DFT results

According to PBEsol, HfNi5 (space group Cmmm, no. 65) (remark: without LO-TO splitting) has a highest Γ-point phonon frequency of 269 cm⁻¹.

According to HSE06, MgTaN2 (space group R-3m, no. 166) has a mean atomic volume of 10.3 Å³ per atom.

As measured, TeSeO4 (P1) has a volume of 15.14 Å³/atom (diffraction). According to SevenNet-0+D3(BJ) (machine-learned potential), TeSeO4 (space group Pmc21) (remark: doubtful: it relaxed to a cell whose proportions differ from the given one's by over 8%) has a mean atomic volume of 14.2 Å³ per atom.

At the PBEsol level, HgGaAlTe2SSe (space group P1, no. 1) (remark: doubtful) shows an average ε∞ of 9.371 and a zero-frequency electronic refractive index (directional average) of 3.061.